tetragonal Li2GeN2 (space group #139) was studied in DFT (LDA), where its lowest optical phonon at the zone centre (negative if imaginary) equals 165.7 cm⁻¹.
trigonal Zr2TiVN4 (space group #156) was studied in DFT-PBEsol, where its lowest optical phonon at the zone centre (negative if imaginary) equals 122.7 cm⁻¹, its resistivity from phonons at 300 K (in the basal plane) equals 108.2 μΩ cm, its resistivity from phonons at 300 K (along c) equals 27.57 μΩ cm, its electron-phonon coupling constant λ equals 0.623 and its electrons' mean free path at 300 K equals 2.743 nm.
ScRh2NiB (space group P4/mmm) (-1.5% biaxial strain in the (110) plane) was studied in MACE-MPA-0 (machine-learned potential), where its lowest optical phonon at the zone centre (negative if imaginary) equals 105.3 cm⁻¹.
In6AlAs6Sb (space group R3m) was studied in GAM, where its lowest optical phonon at the zone centre (negative if imaginary) equals 22.76 cm⁻¹.
Within vdW-DF-cx, orthorhombic zirconium orthogermanate (ZrGeO4) (space group #65) is found to have a lowest optical phonon at the zone centre (negative if imaginary) of 91.92 cm⁻¹.
In the lab, unstrained NH4I (Fm-3m) shows a refractive index of 1.633 (long-wavelength limit, n infinity). Within DFT (r2SCAN), NH4I (space group Imm2) (on the lattice of NH4At) is found to have a lowest optical phonon at the zone centre (negative if imaginary) of -106.9 cm⁻¹, a mean electronic relative permittivity of 2.678 and a long-wavelength refractive index (mean over directions) of 1.636.
tetragonal La3Zn2Ga (space group #123) was studied in DFT-PBEsol, where its lowest optical phonon at the zone centre (negative if imaginary) equals 62.81 cm⁻¹.
orthorhombic Sc3Sb2Se (space group #71) was studied in PET-OMAD-S (machine-learned potential), where its lowest optical phonon at the zone centre (negative if imaginary) equals 57.66 cm⁻¹.
orthorhombic cobalt digermanide (CoGe2) (space group #64) (strained +3.6% in shear between [001] and [100]) was studied in DFT (r2SCAN), where its lowest optical phonon at the zone centre (negative if imaginary) equals 114.6 cm⁻¹.
CsRbH2Se2 (space group Pm) was studied in DFT (r2SCAN), where its lowest optical phonon at the zone centre (negative if imaginary) equals 24.35 cm⁻¹, its mean electronic relative permittivity equals 2.848 and its long-wavelength refractive index (mean over directions) equals 1.688.
Within DFT-PBEsol, cubic VRhSb (space group #216) is found to have a lowest optical phonon at the zone centre (negative if imaginary) of 201.8 cm⁻¹.
Within DFT (r2SCAN), trigonal GaAl3N3As (space group #156) is found to have a lowest optical phonon at the zone centre (negative if imaginary) of 76.14 cm⁻¹.
tetragonal La4Pd2Zn2BC (space group #139) (uniaxial strain ∥ [100]: -1.2%) was studied in DFT-PBEsol, where its lowest optical phonon at the zone centre (negative if imaginary) equals -31.23 cm⁻¹.
Within DFT-PBEsol, tetragonal Ta2HfW5 (space group #115) is found to have a lowest optical phonon at the zone centre (negative if imaginary) of 118.3 cm⁻¹, a resistivity from phonons at 300 K (in the basal plane) of 7.794 μΩ cm, a resistivity from phonons at 300 K (along c) of 8.124 μΩ cm, an electron-phonon coupling constant λ of 0.336 and an electrons' mean free path at 300 K of 10.37 nm.
orthorhombic BaYCuS3 (space group #63) (strained +1.12% in shear between [001] and [010]) was studied in DFT (r2SCAN), where its lowest optical phonon at the zone centre (negative if imaginary) equals 62.63 cm⁻¹, its mean electronic relative permittivity equals 6.027 and its long-wavelength refractive index (mean over directions) equals 2.455.
Within MACE-MPA-0 (machine-learned potential), orthorhombic Y2IrSi (space group #38) is found to have a lowest optical phonon at the zone centre (negative if imaginary) of 96.58 cm⁻¹.
rhombohedral Mg2Ni3As (space group #166) was studied in DFT-PBEsol, where its lowest optical phonon at the zone centre (negative if imaginary) equals 115.7 cm⁻¹, its resistivity from phonons at 300 K (in the basal plane) equals 24.26 μΩ cm, its resistivity from phonons at 300 K (along c) equals 7.264 μΩ cm, its electron-phonon coupling constant λ equals 0.272 and its electrons' mean free path at 300 K equals 8.441 nm.
In experiments on WS2 (P63/mmc), the thermal conductivity is 53 W/(m K) (bilayer) and the thermal conductivity is 124 W/(m K) (in the basal plane, 295 K). Within rVV10, 2H-tungsten disulphide is found to have a lowest optical phonon at the zone centre (negative if imaginary) of 23.97 cm⁻¹, a mean lattice thermal conductivity at 300 K of 104.5 W/(m K), a lattice thermal conductivity across the c axis at 300 K of 155.1 W/(m K) and a mean lattice thermal conductivity at 300 K with a single isotope of each element of 139.8 W/(m K).
Within PET-OMAD-S (machine-learned potential), orthorhombic HgPb3S2Se2 (space group #25) is found to have a lowest optical phonon at the zone centre (negative if imaginary) of 16.00 cm⁻¹.
trigonal Sn4TiS4Se6 (space group #156) (at 2 gigapascals) was studied in r2SCAN+D3(BJ), where its lowest optical phonon at the zone centre (negative if imaginary) equals 17.27 cm⁻¹.
Within hybrid DFT (HSE06), rhombohedral CaCu4Sb2 (space group #166) is found to have a lowest optical phonon at the zone centre (negative if imaginary) of 29.28 cm⁻¹.
Within Stillinger-Weber (force field), rhombohedral ordered Cd0.75Hg0.25Te (space group #160) (uniaxial strain ∥ [1-100]: +2.25%) is found to have a lowest optical phonon at the zone centre (negative if imaginary) of 31.26 cm⁻¹.
Within DFT-PBEsol, trigonal ordered In0.5Ga0.5As0.25P0.75 (space group #156) is found to have a lowest optical phonon at the zone centre (negative if imaginary) of 40.84 cm⁻¹.
tetragonal PdPt3 (space group #139) was studied in MACE-MPA-0 (machine-learned potential), where its lowest optical phonon at the zone centre (negative if imaginary) equals 91.69 cm⁻¹.